PET-MAD-S 1.6 (machine-learned potential) gives tetragonal W8Hg (space group I4/mmm) a bulk modulus K of 240 GPa.
DFT-PBEsol gives rhombohedral Ti4NbMo3C4 (space group R3m) (remark: doubtful: the cell is unstable against strain in DFT) an elastic constant C11 of 260.6 GPa, an elastic constant C12 of 189.1 GPa, an elastic constant C13 of 165.5 GPa, an elastic constant C33 of 281.7 GPa and an elastic constant C44 of -3.77 GPa.
DFT (r2SCAN) gives rhombohedral Ga3C (space group R-3m) (on the lattice of Al3C) a calculated band gap of 0.00 eV.
DFT (r2SCAN) gives cubic HfNiRhIn (space group F-43m) a mean atomic volume of 16.0 Å³/atom.
hybrid DFT (HSE06) predicts that tetragonal SrSiN2 (space group I-42d) (on the lattice of SrGeN2) has a calculated direct gap Eg,dir of 4.333 eV. Experiment gives unstrained SrSiN2 (P21/c) a band gap of 4.2 eV (powder, diffuse reflectance).
SCAN+rVV10 gives tetragonal KGaTe2 (space group I4/mcm) a mean atomic volume of 31.5 Å³/atom.
PET-MAD-S 1.6 (machine-learned potential) gives orthorhombic ScHf2N3 (space group Immm) a ΔEf of -2.08 eV per atom.
r2SCAN+SOC predicts that orthorhombic RuRhPtAl3 (space group Amm2) (-3% biaxial strain in the (001) plane) has a D(E) averaged from about 0.2 eV below to about 0.2 eV above EF of 0.195 states/eV per atom.
DFT (r2SCAN) gives cubic Cs2NaAlH6 (space group Fm-3m) a maximum zone-centre vibrational frequency of the computational cell of 1435 1/cm.
vdW-DF-cx predicts that tetragonal LiMgLaPd2 (space group I-4m2) (+1.6% uniaxial strain along [100]) has a D(E) averaged from about 0.2 eV below to about 0.2 eV above EF of 0.483 states/eV per atom, an energy difference ΔE with respect to the unstrained lattice of 0.930 meV atom⁻¹ and a tension-positive uniaxial stress of 0.972 GPa.
rVV10 predicts that monoclinic SnPt3S4Se2Te2 (space group Cm) has a ΔEf of -0.37 eV per atom.
DFT-PBEsol gives Au2HPS4 (space group P1) (+1% biaxial strain in the (001) plane) a minimum optical phonon frequency ω_min at the Γ point (imaginary modes negative) of 47.29 1/cm, a relative permittivity εr (electronic contribution, averaged over directions) of 6.207 and a direction-averaged n(0) of 2.491.